ZnS (R3m): calculated and measured properties

Volume. Measurements give 19.78 Å³/atom (diffraction). Calculations give 19.57 Å³/atom with r2SCAN.